DFT results

Task: estimate the r²SCAN+D3(BJ) result for BeCl2 [P-3m1].
Answer: formation energy per atom -1.39 eV atom⁻¹
Measurements on BeCl2 (phase not stated) find a formation enthalpy of -496 kJ/mol (298 K).

Task: estimate the PBEsol result for D022 VAl<sub>3</sub> (remark: without LO-TO splitting).
Answer: highest Γ-point phonon frequency 392 cm^-1

Q: What does PBE give for PtCoNi2Si2 [P3m1]?
A: The cell volume per atom is 11.9 Å3/atom.

Task: estimate the PBE+D3 result for MgHgAs2O7 [C2] (remark: doubtful: the cell isn't fully relaxed).
Answer: calculated VBM–CBM gap 1.49 eV

Q: What does r2SCAN give for CoFe3 [P4/mmm]?
A: The DOS within ~0.2 eV of E<sub>F</sub> is 0.339 states/eV per atom, the average Fermi velocity is 5.580 10⁵ m/s, the spin polarisation of the electronic states near the Fermi level is -29.14 % and the largest atomic spin magnetic moment is 2.781 μ_B.

Q: What does r2SCAN give for BaFe<sub>2</sub>TiO<sub>6</sub> [R3] (+1% [0001] uniaxial strain)?
A: The reciprocal of the direction-averaged inverse hole effective mass is 1.741 m_0, the largest atomic spin magnetic moment is 3.952 μ_B, the strain-induced change in total energy is 0.626 meV per atom and the tension-positive uniaxial stress is 1.991 GPa.

Task: estimate the MACE-MPA-0 (machine-learned potential) result for Mg<sub>4</sub>Zn<sub>3</sub>O<sub>7</sub> [R-3m] (ordered, space group R-3m, 14% unlike pairs).
Answer: cell volume per atom 9.9 Å3/atom

Task: estimate the revPBE+D3(BJ) result for CsCl-type LiAg [Pm-3m].
Answer: cell volume per atom 13.9 Å3/atom
Experiment gives it a volume of 15.90 Å³/atom (diffraction).

Q: What does PBEsol give for ordered Ta<sub>0.5</sub>Nb<sub>0.5</sub>P [Pc] ((001) in-plane biaxial strain of +3%)?
A: The cell volume per atom is 16.0 Å3/atom.

Q: What does r2SCAN give for LiBiO<sub>2</sub> [P4mm] (remark: doubtful: it includes the strain energy of another functional's geometry)?
A: The formation energy per atom is -1.49 eV atom⁻¹.

Task: estimate the PBEsol result for Mg<sub>4</sub>HfSiO<sub>8</sub> [F-43m] (remark: doubtful).
Answer: reciprocal of the direction-averaged inverse hole effective mass 2.667 m_0

Q: What does PET-OMat-S (machine-learned potential) give for Al3PAs2 [P3m1]?
A: The Hill-averaged shear modulus G<sub>H</sub> is 41.88 GPa, the polycrystalline Young's modulus (Hill) is 105.2 GPa, the second-order elastic constant C<sub>11</sub> is 134.9 GPa, the second-order elastic constant C<sub>12</sub> is 44.24 GPa, the second-order elastic constant C<sub>13</sub> is 35.83 GPa and the second-order elastic constant C<sub>33</sub> is 145.8 GPa.

Q: What does rev-vdW-DF2 give for Ge2SSe [Pmn21]?
A: The cell volume per atom is 22.3 Å3/atom.

Task: estimate the GW (G₀W₀@PBEsol) result for Mg<sub>2</sub>HfGeO<sub>6</sub> [R3].
Answer: calculated VBM–CBM gap 5.74 eV

Q: What does PBEsol give for Pb2MgSe2Te [P-3m1] (+2.4% uniaxial strain along [0001])?
A: The lowest Γ-point phonon frequency excluding acoustic modes (imaginary reported as negative) is 49.98 cm^-1.

Q: What does rev-vdW-DF2 give for HgBiS<sub>2</sub> [P3m1]?
A: The density is 6.280 g/cm3, the nearest-neighbor distance averaged over all atoms is 2.700 Å, the unit-cell edge length a is 4.535 Å, the length of lattice vector c is 7.031 Å and the ⟨d<sub>NN</sub>⟩ (Hg site, 4-fold coordination) is 2.720 Å.

Q: What does r2SCAN give for ordered Ga<sub>0.5</sub>Al<sub>0.5</sub>P<sub>0.75</sub>As<sub>0.25</sub> [Cm]?
A: The reciprocal of the direction-averaged inverse hole effective mass is 0.323 m_0.

Task: estimate the EAM (force field) result for CuAl<sub>4</sub> [R-3m].
Answer: second-order elastic constant C<sub>44</sub> 29.61 GPa

Task: estimate the GFN1-xTB (tight binding) result for ordered Sn<sub>0.2</sub>Si<sub>0.8</sub>C [P3m1].
Answer: second-order elastic constant C<sub>13</sub> 81.97 GPa, second-order elastic constant C<sub>33</sub> 422.6 GPa and second-order elastic constant C<sub>44</sub> 92.20 GPa

Q: What does PBEsol give for Ga<sub>2</sub>AlAs<sub>3</sub> [P3m1] (-1% [11-20] uniaxial strain)?
A: The calculated direct gap E<sub>g</sub>,dir is 0.683 eV.

Q: What does LAK give for Ta2Cl [C2/m]?
A: The calculated VBM–CBM gap is 0.00 eV.

Q: What does MACE-MPA-0 (machine-learned potential) give for B1 NiC?
A: The formation energy per atom is 1.05 eV atom⁻¹.

Task: estimate the PBEsol result for ZrC [Fm-3m] (in the TaC lattice).
Answer: Hill-averaged Poisson ratio 0.264, v<sub>L</sub> (polycrystal) 9.609 km/s, isotropic aggregate V<sub>S</sub> 5.444 km/s and Debye temperature from elastic constants 811.2 K
Measurements on unstrained ZrC (NaCl type, Fm-3m) find a Debye temperature of 649 K (calorimetric). Measurements on unstrained ZrC (face-centred cubic, Fm-3m) find a Poisson's ratio of 0.2.

Q: What does HSE06 give for a freestanding sheet of ordered Hf<sub>0.5</sub>Ti<sub>0.5</sub>SSe (uniaxially strained by +0.5% along a shortest lattice vector)?
A: The electron affinity χ is 5.14 eV.

Task: estimate the PBEsol result for hexagonal InGaO<sub>3</sub>.
Answer: reciprocal of the direction-averaged inverse hole effective mass 1.560 m_0

Q: What does r2SCAN give for a freestanding sheet of MnI<sub>2</sub> (remark: not the ground state)?
A: The electron affinity χ is 3.77 eV.

Task: estimate the PBEsol result for Mn<sub>2</sub>AlSb [P2<sub>1</sub>] (-1% [001] uniaxial strain).
Answer: net magnetization 1.06 μB/atom

Q: What does PBEsol give for InGa<sub>3</sub>Al<sub>2</sub>N<sub>6</sub> [Cm] ((010) in-plane biaxial strain of -1.5%) (remark: doubtful)?
A: The reciprocal of the direction-averaged inverse hole effective mass is 0.697 m_0.

Task: estimate the WC result for Co2VSi [Fm-3m].
Answer: DOS within ~0.2 eV of E<sub>F</sub> 0.988 states/eV per atom, average Fermi velocity 1.981 10⁵ m/s, spin polarisation of the electronic states near the Fermi level 22.96 % and largest atomic spin magnetic moment 0.953 μ_B

Task: estimate the PET-MAD-S 1.6 (machine-learned potential) result for VCrH [Cm] (+4.5% biaxial strain in the (001) plane, other dimensions held).
Answer: strain-induced change in total energy 44.07 meV per atom and half-trace of the in-plane stress tensor (compression negative) 16.54 GPa

Q: What does PET-MAD-S 1.6+D3(BJ) (machine-learned potential) give for a freestanding sheet of ZrSSe?
A: The formation energy per atom is -1.65 eV atom⁻¹.

Q: What does HSE06@PBE give for Sr2HfSnO6 [P4/m]?
A: The calculated direct gap E<sub>g</sub>,dir is 5.751 eV.